Computed values

r2SCAN run on YNiGeSi (Cmcm, No. 63) finished: lattice constant a = 4.016 Å, lattice constant b = 16.68 Å, lattice constant c = 4.006 Å, density = 6.148 g/cm³, mean distance to the nearest neighbour = 2.487 Å
r²SCAN+rVV10 run on Hf4ZrSe8Te2 (P3m1) finished: lattice constant a = 3.798 Å, lattice constant c = 31.70 Å, density = 7.096 g/cm³, mean distance to the nearest neighbour = 2.699 Å, shortest distance from Hf to its first shell of neighbours = 2.649 Å, longest distance from Hf to its first shell of neighbours = 2.875 Å
r2SCAN run on HT-TiPtGe finished: lattice constant a = 6.405 Å, lattice constant b = 3.880 Å, lattice constant c = 7.515 Å, density = 11.22 g/cm³, mean distance to the nearest neighbour = 2.516 Å; vs experimental value: a = 6.381, b = 3.891, c = 7.503 Å (on the paper's own axes)
PBEsol run on Co3Pd (P-6m2, No. 187), non-spin-polarized finished: lattice constant a = 2.543 Å, lattice constant c = 8.045 Å, density = 10.44 g/cm³, mean distance to the nearest neighbour = 2.412 Å
PBEsol run on FeCo6Ga3 (P2_1/m, No. 11), ε_[100] = +1.5%, uniaxial finished: lattice constant a = 7.024 Å, lattice constant b = 3.954 Å, lattice constant c = 8.431 Å, density = 9.108 g/cm³, mean distance to the nearest neighbour = 2.416 Å, shortest distance from Ga to its first shell of neighbours = 2.412 Å
r2SCAN run on Mo2WCo3AlGe2 (Pm) finished: lattice constant a = 6.179 Å, lattice constant b = 3.591 Å, lattice constant c = 6.185 Å, density = 10.11 g/cm³, mean distance to the nearest neighbour = 2.423 Å, β of the conventional cell = 119.8 °
r2SCAN run on Sn6S2PoTe3 (C2/m, No. 12) finished: lattice constant a = 7.560 Å, lattice constant b = 13.48 Å, lattice constant c = 7.610 Å, density = 6.247 g/cm³, mean distance to the nearest neighbour = 2.944 Å, β of the conventional cell = 110.3 °
r2SCAN run on ZrNbCu2Sn4 (Cm, No. 8), at 8 GPa finished: lattice constant a = 17.04 Å, lattice constant b = 5.680 Å, lattice constant c = 9.004 Å, density = 8.984 g/cm³, mean distance to the nearest neighbour = 2.716 Å, shortest distance from Zr to its first shell of neighbours = 2.916 Å